[DFT-LDA] tetragonal AuCd2 (I4/mcm): mass per unit volume = 11.96 g/cm³, nearest-neighbor distance averaged over all atoms = 2.789 Å, unit-cell parameter a = 6.601 Å, c lattice constant = 5.378 Å, average distance from the Cd site to its 15 nearest neighbors = 3.221 Å
[GGA-PBE] Sr2PtTeO6 (C2/m): volume = 17.0 Å^3/atom
[GGA-PBE] willemite-II trisilicon tetranitride (I-43d) (remark: doubtful: it includes the strain energy of another functional's geometry): energy relative to the P63/m phase = 99.28 meV/atom
[GGA-PBEsol] cubic tetracobalt nitride (P-43m): electronic density of states near the Fermi level (within about 0.2 eV) = 1.091 states/eV per atom, spin polarisation of the electronic states near the Fermi level = -35.65 %, largest on-site spin moment = 0.905 μ_B; vs lab value: Co4N (Pm-3m): ordered moment 1.75 μB (film, for Co, 17 K, polarised neutron reflectivity at 0.5 T)
[MEAM (force field)] tetragonal Ni2CoFe2 (I4mm) (remark: without LO-TO splitting): highest-frequency Γ mode without LO–TO splitting = 302 1/cm
[GGA-PBEsol] orthorhombic Zn3PBi (Pmm2): E_f = 0.09 eV per atom
[AM05] orthorhombic SbOH (Fddd), at 9 GPa: electronic density of states near the Fermi level (within about 0.4 eV) = 0.258 states/eV per atom
[GFN1-xTB (tight binding)] trigonal ordered CuCl0.5Br0.5 (P3m1): compression modulus = 55 GPa
[GGA-PBEsol] tetragonal Al5CuMoW (P4/mmm), +1.6% biaxial strain in the (001) plane (remark: doubtful): electronic density of states near the Fermi level (within about 0.2 eV) = 0.138 states/eV per atom
[MACE-MPA-0 (machine-learned potential)] TiMo4Cr3N8 (P3m1), -4.5% biaxial strain in the (0001) plane, other dimensions held: E_strain = 111.8 meV/atom, average in-plane stress (tensile positive) = -47.07 GPa
[DFT-LDA] rhombohedral Al2BiScO6 (R3): m_e* = 0.62 mₑ
[optB88-vdW] Hf3Nb5C2N6 (Amm2), +2% biaxial strain in the (001) plane: calculated VBM–CBM gap = 0.00 eV
[PET-MAD-S 1.6 (machine-learned potential)] LiBeBi (P63/mmc) (remark: without LO-TO splitting): highest-frequency Γ mode without LO–TO splitting = 491 1/cm
[GGA-PBE] Na4Hg2SbAs (Amm2): volume = 26.7 Å^3/atom
[HSE06@PBE] hexagonal ordered GaSe0.5S0.5 (P-6m2), -0.8% uniaxial strain along [1-100]: calculated min. direct gap = 1.840 eV
[GGA-PBE] InPS4 (I-4), +3% uniaxial strain along [100]: m_e* = 0.44 mₑ
[GGA-PBEsol] cubic titanium(III) nitride (Fm-3m), on the lattice of HfN: electronic density of states near the Fermi level (within about 0.2 eV) = 0.545 states/eV per atom, average electron speed at the Fermi level = 5.797 10⁵ m/s, arithmetic mean of the Voigt and Reuss shear moduli = 102.1 GPa, E_VRH = 233.3 GPa, elastic tensor component C11 = 199.3 GPa, elastic tensor component C12 = 63.46 GPa; vs lab value: unstrained TiN (Fm-3m): Young's modulus 340 GPa; unstrained TiN (cubic, Fm-3m): shear modulus 192 GPa, C11 625 GPa, C12 165 GPa
[PET-MAD-S 1.6+D3(BJ) (machine-learned potential)] cubic SrSnO3 (Pm-3m), +1% uniaxial strain along [001]: volume = 13.4 Å^3/atom; vs lab value: unstrained SrSnO3 (Pnma): volume 13.13 Å³/atom (diffraction)
[r²SCAN] filled skutterudite Ru4LaP12 (remark: doubtful): electronic density of states near the Fermi level (within about 0.4 eV) = 0.165 states/eV per atom
[GGA-PBE] indium(II) selenide, atomically thin sheet: calculated VBM–CBM gap = 1.39 eV
[GGA-PBEsol] monoclinic AgLiP2S6 (C2): calculated min. direct gap = 1.490 eV
[r²SCAN] Cs2CuLaCl6 (Fm-3m), at 2 GPa: calculated VBM–CBM gap = 2.74 eV
[PBE+D3(BJ)] CdI2-type hafnium(IV) selenide, +0.8% biaxial strain in the (0001) plane (remark: without LO-TO splitting): highest-frequency Γ mode without LO–TO splitting = 215 1/cm
[GFN1-xTB (tight binding)] rhombohedral Al3Ga2As4Sb (R3m): volume = 23.4 Å^3/atom
[GGA-PBEsol] orthorhombic ZrHf2GeO8 (Amm2): mass per unit volume = 8.331 g/cm³, nearest-neighbor distance averaged over all atoms = 1.967 Å, unit-cell parameter a = 3.574 Å, lattice constant b = 6.884 Å, c lattice constant = 10.51 Å, average distance from the Ge site to its 4 nearest neighbors = 1.911 Å
[MACE-MPA-0 (machine-learned potential)] inverse spinel dimagnesium titanate (Imma): volume = 11.0 Å^3/atom
[HSE] tetragonal Ti2CaSrO6 (P4/mmm), at 8 GPa: calculated min. direct gap = 3.788 eV
[GGA-PBE] tetragonal ordered Sn0.5Ge0.5Se2 (I-4): calculated min. direct gap = 1.400 eV
[GGA-PBE] cubic BiCuCe (F-43m): volume = 25.7 Å^3/atom
[GGA-PBE] CdGeNBi (P3m1), at 2 GPa: volume = 23.3 Å^3/atom
[GGA-PBE] Ba2BiSbO6 (Fm-3m), -1.2% biaxial strain in the (001) plane: volume = 16.0 Å^3/atom; vs lab value: unstrained Ba2BiSbO6 (Fm-3m): volume 15.79 Å³/atom (diffraction)
[HSE] SnPbO2 (P4mm), -3% biaxial strain in the (001) plane: calculated VBM–CBM gap = 0.68 eV